Simulation summary

Within PET-MAD-S 1.6 (machine-learned potential), ordered Si0.5Ge2.5N4 (space group Pm) is found to have an atomic volume of 12.0 A^3/atom.

CdCrSSe (space group R3m) was studied in GGA-PBEsol, where its crystallographic density Dx equals 6.130 g/cm³, its average nearest-neighbor distance equals 2.563 Å, its unit-cell parameter a equals 3.650 Å, its c equals 19.40 Å and its Cr-site bond length averaged over the 6 nearest neighbours equals 2.508 Å.

Zn2SnGeO6 (space group R3) (+2.4% (0001) biaxial strain) was studied in PET-OMat-S (machine-learned potential), where its atomic volume equals 11.5 A^3/atom.

Within GGA-PBEsol, ScBi2FeO6 (space group R3) (+6.75% shear strain between [11-20] and [0001]) (remark: not the ground state) is found to have a largest single-site spin moment (m_max) of 3.664 μ_B, a ΔE vs. the undeformed cell of 7.260 meV per atom and a shear stress component of 2.639 GPa.

KRbSn2O3 (space group R-3m) (+0.8% biaxial strain in the (0001) plane) was studied in DFT-LDA (remark: without LO-TO splitting), where its maximum zone-center phonon frequency (no LO-TO splitting) equals 706 1/cm.

Within GGA-PBE, LaPd3B (space group Pm-3m) (under 4 GPa) is found to have an atomic volume of 16.7 A^3/atom. Experiment gives LaPd3B (Pm-3m) at ambient pressure a volume of 15.13 Å³/atom (diffraction).

Within r2SCAN meta-GGA, Al2B2N3Sb (space group Amm2) (under 4 GPa) is found to have a DOS within ~0.2 eV of EF of 0.158 states/eV per atom.

Within r2SCAN meta-GGA, AgCuVF6 (space group P42nm) is found to have a largest single-site spin moment (m_max) of 1.730 μ_B.